First-principles data

Q: What does PBEsol give for tetragonal O4TiV(100) surface [I-4m2, tetragonal] (3.7 Å thick layer)?
A: The mean distance to the nearest neighbour is 1.804 Å, the distance between the film's outermost nuclei is 2.237 Å and the shortest distance between two atoms is 1.702 Å.

Q: What does HSE06 give for wurtzite aluminum phosphide(10-10) surface [P63mc, hexagonal] (6.7 Å thick layer)?
A: The ionization potential is 6.2 eV.

Q: What does PET-MAD-S 1.6 (machine-learned potential) give for a neutral interstitial Cu atom (Cu_i) in gamma-indium(III) selenide (Se-rich limit, 30-atom supercell)?
A: The defect formation energy is 0.0 eV.

Task: estimate the PBEsol result for hcp magnesium(10-10) surface (11.0 Å thick layer).
Answer: mean distance to the nearest neighbour 3.104 Å, distance between the film's outermost nuclei 8.896 Å and shortest distance between two atoms 3.101 Å

Task: estimate the PBEsol result for the (10-10) surface of TiTaC2 [R-3m] (3.6 Å film).
Answer: work function 3.7 eV

Task: estimate the r2SCAN result for a neutral missing O atom (VO) (next to 2 H) in kieserite-type FeH2O5S (calculated in a cell of 36 atoms) (remark: not the ground state).
Answer: net spin moment of the cell 16 μB and largest spin moment on one atom 3.735 μB

Q: What does SevenNet-0 (machine-learned potential) give for a neutral missing O atom (VO) (3-fold site) in orthorhombic Li2Si2O5 (lithium disilicate) [Ccc2, orthorhombic] (36-atom cell, μi = μi(pure element))?
A: The defect formation energy is 5.9 eV.

Q: What does PBE give for β-molybdenum digermanide(110) surface (11.8 Å thick layer)?
A: The work function is 4.3 eV.

Task: estimate the PBE result for monoclinic CaGa4 [C2/m, monoclinic].
Answer: volume 21 Å³ per atom

Task: estimate the PBE+D3(BJ) result for a freestanding sheet of GeP2Si.
Answer: calculated band gap 1.7 eV

Task: estimate the PBE result for Mg2MnB6 [C2/m].
Answer: shortest distance between two atoms 1.730 Å

Task: estimate the HSE06@PBE result for a sheet of WMoSe3Te (remark: doubtful).
Answer: ionization potential 5.4 eV

Q: What does PBE give for rhombohedral AlAsInP(11-20) surface [R3m, rhombohedral] (6.2 Å thick layer)?
A: The surface energy is 0.6 J/m².

Task: estimate the PBEsol result for trigonal CTiW(11-20) surface [P3m1, trigonal] (6.0 Å thick layer).
Answer: work function 3.7 eV

Q: What does PBEsol give for trigonal Cd2SeTe(11-20) surface [P3m1, trigonal] (6.7 Å thick layer)?
A: The mean distance to the nearest neighbour is 2.640 Å, the distance between the film's outermost nuclei is 5.007 Å and the shortest distance between two atoms is 2.570 Å.

Q: What does PBE give for the (11-20) surface of PbSnTe2 [R-3m] (6.9 Å film)?
A: The work function is 4.4 eV.

Task: estimate the LAK result for the (110) surface plane of cubic BeTe (beryllium telluride) [F-43m, cubic] (11.9 Å thick layer).
Answer: electron affinity 3.2 eV

Q: What does PBEsol give for a neutral Sb-on-As antisite in Na2Zn2AsSb [P4mm] (24-atom cell, from the pure elements)?
A: The defect formation energy is 0.3 eV.

Task: estimate the SevenNet-0+D3(BJ) (machine-learned potential) result for monoclinic CNaO2 [P21/c, monoclinic].
Answer: volume 12 Å³ per atom
When it is measured, the volume is 11.71 Å³/atom (140 K, diffraction).

Q: What does PET-OMat-S (machine-learned potential) give for rhombohedral NiAl (nickel monoaluminide) [R-3m, rhombohedral]?
A: The energy of formation is -0.4 eV per atom.
When NiAl (Pm-3m) is measured, the formation enthalpy is -120 kJ/mol (give or take 0.041, by oxide melt solution calorimetry).

Q: What does SevenNet-0 (machine-learned potential) give for orthorhombic C3HfTi2 [Immm, orthorhombic]?
A: The bulk modulus is 246 GPa.

Task: estimate the vdW-DF-cx result for a Br-for-S substitution (BrS) in rock salt scandium monosulfide (site fraction 1/16).
Answer: density of states within about 0.4 eV of the Fermi level 0.559 states/eV per atom

Q: What does PBEsol give for a Cl-for-O substitution (ClO) in cubic gadolinium oxide (site fraction 1/24)?
A: The net spin moment of the cell is 111 μB and the largest spin moment on one atom is 6.775 μB.

Task: estimate the PBE result for barite-type ClKO4(001) surface (3.7 Å thick layer).
Answer: surface energy 0.1 J/m²

Q: What does PBE give for trigonal AsNbPTa(11-20) surface [P3m1, trigonal] (6.7 Å thick layer)?
A: The work function is 4.4 eV.

Q: What does HSE06@PBE give for the (110) surface of CsTlClBr [P4mm] (13.7 Å film)?
A: The electron affinity is 1.7 eV.

Task: estimate the r2SCAN result for a Te-for-Sb substitution (TeSb) in chalcopyrite zinc tin antimonide (site fraction 1/16).
Answer: calculated gap between filled and empty levels 0.000 eV

Task: estimate the rSCAN result for delta′-dititanium nitride.
Answer: density of states within about 0.4 eV of the Fermi level 0.443 states/eV per atom

Task: estimate the PBE result for Mo substituting for Fe (site 2 of 2) in C14 Laves phase TiFe2 [P63/mmc] (12.5% Mo).
Answer: lattice constant a 4.809 Å, lattice constant c 7.884 Å, mean distance from the doped site to its 6 nearest neighbours 2.480 Å and change in volume per atom 3.656 %

Task: estimate the PBEsol result for rhombohedral AsCd2I [R3m, rhombohedral] (remark: doubtful).
Answer: elastic constant C44 2.90 GPa, Poisson's ratio (Hill average) 0.391, longitudinal speed of sound in a polycrystal 2.530 km/s, transverse speed of sound in a polycrystal 1.069 km/s and elastic Debye temperature 112.5 K

Task: estimate the r2SCAN result for a freestanding sheet of monoclinic HfSe4Sn [C2/m, monoclinic] (1 monolayer).
Answer: electron affinity 5.2 eV

Task: estimate the rVV10 result for a neutral interstitial Cu atom (Cu_i) in orthorhombic palladium diselenide [Pbca, orthorhombic] (Se-rich limit, 24-atom supercell).
Answer: defect formation energy 1.1 eV